formula & symmetry & theory & volume [Å³ per atom] & measured \\
\hline
GaMgEu & Pnma, orthorhombic & DFT (r2SCAN) & 25 & - \\
Be$_{2}$ZnCl$_{6}$ & P$\bar{4}$n2, tetragonal & DFT (PBE) & 25 & - \\
InYSe$_{2}$Br$_{2}$ & Pmm2, orthorhombic & r2SCAN+rVV10 & 29 & - \\
Lu$_{4}$B$_{2}$O$_{9}$ & P2$_{1}$/c, monoclinic & PBE0 & 11 & - \\
Cs2PtTe2 & Immm & DFT (r2SCAN) & 39 & - \\
NiMgO$_{3}$ & R$\bar{3}$, rhombohedral & r2SCAN+U & 9 & - \\
GaBe$_{2}$BS$_{5}$ & P1, triclinic & DFT (r2SCAN) & 16 & - \\
Ta$_{3}$MgC$_{4}$ & R$\bar{3}$m, rhombohedral & DFT (PBEsol) & 11 & - \\
monoclinic Ga$_{2}$Se$_{3}$ & - & r2SCAN+D3 & 25 & volume = 24.56 Å³/atom (diffraction) \\
Ta$_{5}$C$_{2}$PS$_{2}$ & P3m1, trigonal & r2SCAN+rVV10 & 15 & - \\
Fe$_{2}$F$_{7}$ & Imma, orthorhombic & r2SCAN+U & 14 & - \\
BeNiMn$_{2}$ & P4mm, tetragonal & r2SCAN+rVV10 & 11 & - \\
In$_{7}$Au$_{6}$La$_{5}$ & Amm2, orthorhombic & DFT (r2SCAN) & 25 & - \\
K$_{2}$Ge$_{2}$TeO$_{8}$ & C2/m, monoclinic & r2SCAN+rVV10 & 14 & - \\
NiSr$_{2}$O$_{3}$Cl & P4/nmm, tetragonal & r2SCAN+U & 15 & - \\
Gd3FeAl5 & C2/m & DFT (r2SCAN) & 20 & - \\
Ag$_{4}$NiMg$_{4}$Ce & P4/m, tetragonal & DFT (r2SCAN) & 19 & - \\
Si2O3(SO4) & C2 & r2SCAN0 & 13 & - \\
NiI4 & C2/m & r2SCAN+rVV10 & 33 & - \\
AcBiBa$_{2}$O$_{6}$ & Fm$\bar{3}$m, cubic & DFT (r2SCAN) & 18 & - \\
Na2FeO3 & Cmc21 & DFT (r2SCAN) & 14 & - \\
FeI$_{3}$ & C2/m, monoclinic & r2SCAN+U+rVV10 & 40 & - \\
YF$_{3}$ & Pm$\bar{3}$m, cubic & r2SCAN+rVV10 & 20 & YF3 (Pnma): volume = 11.95 Å³/atom (diffraction) \\
CoFeO3(OH) & C2/m & r2SCAN+rVV10 & 8 & - \\
WCuO$_{3}$F$_{2}$ & P2$_{1}$/m, monoclinic & DFT (r2SCAN) & 13 & - \\
TaAgTl$_{2}$Te$_{4}$ & I$\bar{4}$2m, tetragonal & r2SCAN+rVV10 & 32 & - \\
B$_{4}$Co$_{2}$Ir$_{2}$Tm & P4$_{2}$ & DFT (PBE) & 11 & - \\
Ta$_{3}$CuBa$_{2}$O$_{10}$ & P4/mmm, tetragonal & r2SCAN+rVV10 & 16 & - \\
FeMg$_{2}$SrH$_{8}$ & P$\bar{3}$m1, trigonal & DFT (PBE) & 10 & - \\
K2MgCdBr6 & C2/m & DFT (r2SCAN) & 29 & - \\
FeSnO3(OH) & Pmc21 & r2SCAN+U & 11 & - \\
Cu$_{8}$Hf$_{8}$Sc$_{3}$ & I4/mmm, tetragonal & DFT (r2SCAN) & 18 & - \\